* ordered MnS₀.₅Se₀.₅ in P6̄m2, No. 187, ε_[11̄00] = +2%, uniaxial: PBEsol (remark: doubtful) D(E) averaged from about 0.2 eV below to about 0.2 eV above EF 0.188 states/eV per atom, average Fermi velocity 3.081 10⁵ m/s
* ZrSiC₂ in P6₃mc, No. 186: PBEsol direction-averaged hole mass mh (harmonic mean) 0.737 m0
* Ca₂SnPbO₆ in Fm3̄m, No. 225: r²SCAN+rVV10 calculated lowest direct bandgap 0.832 eV
* MnFe₂Ni₃ in P2/m, No. 10, under biaxial strain of +3% in the (001) plane, other dimensions fixed: MACE-MPA-0 (machine-learned potential) E(ε) − E(0) 23.89 meV atom⁻¹, average in-plane stress (σxx + σyy)/2 (tensile > 0) 10.19 GPa
* ZrW₅N₆ in P3̄1m, No. 162, ε_[11̄00] = -0.5%, uniaxial: PBE volume per atom 10.5 A^3/atom
* Cs2LiInCl6 in R-3m: r²SCAN a 7.336 Å, cell length c 36.29 Å, volumetric mass density 3.536 g/cm3, average distance from each atom to its closest neighbor 2.762 Å, smallest first-neighbour distance of indium 2.525 Å, longest In bond length in the first coordination shell 2.533 Å; vs observed: a = 7.318, c = 36.24 Å (diffraction)
* rock-salt yttrium monoarsenide in Fm3̄m, No. 225: PET-OMat-S (machine-learned potential) volume per atom 24.8 A^3/atom; vs observed: volume = 24.21 Å³/atom (diffraction)
* SrAg₄CdO₄ in C2, No. 5: PBE formation energy per atom -0.77 eV/atom
* bismuthyl fluoride in R3̄m, No. 166, -3.6% biaxial strain parallel to (0001): PBEsol lowest ω_opt(Γ) (< 0 if imaginary) 71.39 cm⁻¹, average ε∞ 4.766, polarization-averaged long-wavelength refractive index 2.183, birefringence n∥ − n⊥ relative to the optic axis -0.174; vs observed: unstrained BiOF (zavaritskite, P4/nmm): refractive index = 2.213 (at 589 nm)
* Al₂NP in P3m1, No. 156, under biaxial strain of +2% in the (112̄0) plane, other dimensions fixed: PET-OMAD-S (machine-learned potential) (remark: without LO-TO splitting) highest Γ-point phonon frequency 602 cm⁻¹
* B4 magnesium selenide: WC formation energy per atom -1.23 eV/atom; vs observed: MgSe (Fm-3m): formation enthalpy = -293 kJ/mol, or -1.52 eV/atom (powder, tabulated experimental enthalpy)
* WVN2 in P63/mmc, +2.4% uniaxial strain along [11-20]: PBE a 2.805 Å, cell length c 11.10 Å, volumetric mass density 11.38 g/cm3, average distance from each atom to its closest neighbor 2.102 Å, smallest first-neighbour distance of nitrogen 2.071 Å, longest N bond length in the first coordination shell 2.201 Å
* GeSi2O6 in C222, +0.5% uniaxial strain along [001]: PBE calculated lowest direct bandgap 4.525 eV
* Mo2Ti2S7Se in P3m1: PBE+D3(BJ) D(E) averaged from about 0.4 eV below to about 0.4 eV above EF 0.263 states/eV per atom
* HfTiV2O8 in C222, -1.5% biaxial strain in the (010) plane: PBEsol a 5.269 Å, lattice parameter b 9.937 Å, cell length c 5.275 Å, volumetric mass density 5.486 g/cm3, average distance from each atom to its closest neighbor 1.898 Å, smallest first-neighbour distance of hafnium 2.000 Å
* Pb₂ZrHfO₆ in P4/mmm, No. 123: r²SCAN (remark: doubtful: it includes the strain energy of another functional's geometry) formation energy per atom -2.78 eV/atom